We ran r²SCAN on manganese metagermanate (P63/mmc, hexagonal) and found that its volume is 11.0 Å³/atom. Experimentally, MnGeO3 (Pbca) has a volume of 12.20 Å³/atom (diffraction).
When Mn4Co8Ge3P (I4/mmm) is calculated with r²SCAN, the shear modulus is 106 GPa and the Young's modulus is 273 GPa.